Calculated properties

ScTaO4 (scandium tantalate) (No. 119), uniaxial strain ε = -1.5% along [100] / AM05 / volume: 13.1 Å3/atom
NaLaSn2O6 (No. 225), at a pressure of 12 GPa / DFT (PBE) / volume: 12.6 Å3/atom
Se (selenium) (No. 221) / r²SCAN+D3(BJ) / volume: 21.9 Å3/atom [experimental value: Se (P21/c): volume 28.47 Å³/atom (173 K, diffraction)]
ordered Hg0.5Zn0.5Se (No. 156) / SevenNet-l3i5 (machine-learned potential) / volume: 27.1 Å3/atom
SmRu3Si2 (No. 191) / MACE-MPA-0 (machine-learned potential) / volume: 16.6 Å3/atom
TaSbO5 (No. 107), at a pressure of 8 GPa / r²SCAN+rVV10 / volume: 17.3 Å3/atom
ilmenite-type calcium stannate / DFT (PBEsol) / volume: 13.4 Å3/atom [experimental value: volume 13.29 Å³/atom (diffraction)]
CrB-type VB (Cmcm), -0.75% biaxial strain in the (001) plane / DFT (PBE) / volume: 9.0 Å3/atom [experimental value: unstrained VB (Cmcm): volume 9.43 Å³/atom (diffraction)]
Pb2CGe (No. 156), at a pressure of 2 GPa / rev-vdW-DF2 / volume: 23.2 Å3/atom
GaP (P63mc), at 10 GPa / DFT-LDA / volume: 17.9 Å3/atom [experimental value: GaP (F-43m) at ambient pressure: volume 20.24 Å³/atom (diffraction)]
alpha-magnesium chloride, (0001)-plane biaxial strain: +1.2% / PBE+D3(BJ) / volume: 22.5 Å3/atom [experimental value: unstrained MgCl2 (R-3m): volume 21.88 Å³/atom (diffraction)]
L12 ScGa3 (Pm-3m) / DFT (PBEsol) / volume: 16.6 Å3/atom [experimental value: volume 17.17 Å³/atom (diffraction)]
NbPt2Se6 (No. 164) / GFN1-xTB (tight binding) / volume: 18.3 Å3/atom
ordered Hf0.25Ti0.75Si0.75Ge0.25 (No. 6), (010)-plane biaxial strain: +0.8% / PET-OMAD-S (machine-learned potential) / volume: 15.5 Å3/atom
ordered CuGa0.5Al0.5Te2 (No. 82), uniaxial strain ε = -1.2% along [100] / DFT (PBE) / volume: 28.1 Å3/atom
Ru3IrO8 (C2/m), -0.75% biaxial strain in the (001) plane / MACE-MPA-0 (machine-learned potential) / volume: 11.0 Å3/atom
wurtzite CdO (P63mc) / SevenNet-0 (machine-learned potential) / volume: 17.0 Å3/atom [experimental value: CdO (Fm-3m): volume 12.94 Å³/atom (diffraction)]
Pb4Sn2Sb2O13 (Imm2) / DFT (PBE) / volume: 14.7 Å3/atom
ordered Ta0.5Nb0.5SiC2 (No. 156), P3m1 chemical order, 30% hetero-pairs / PET-OMat-S (machine-learned potential) / volume: 12.4 Å3/atom
Sc5AlN6 (No. 12), uniaxial strain ε = -0.5% along [100] / SevenNet-0+D3(BJ) (machine-learned potential) / volume: 10.7 Å3/atom
Ba3TiO5 (No. 140) / SevenNet-l3i5 (machine-learned potential) / volume: 18.4 Å3/atom
Fe2Co2Ni3 (No. 107) / DFT (PBE) / volume: 11.1 Å3/atom
BaSrPbSnO6 (I-4) / SevenNet-l3i5 (machine-learned potential) / volume: 15.1 Å3/atom
Na2CuClBr2 (No. 156) / DFT (PBE) / volume: 23.4 Å3/atom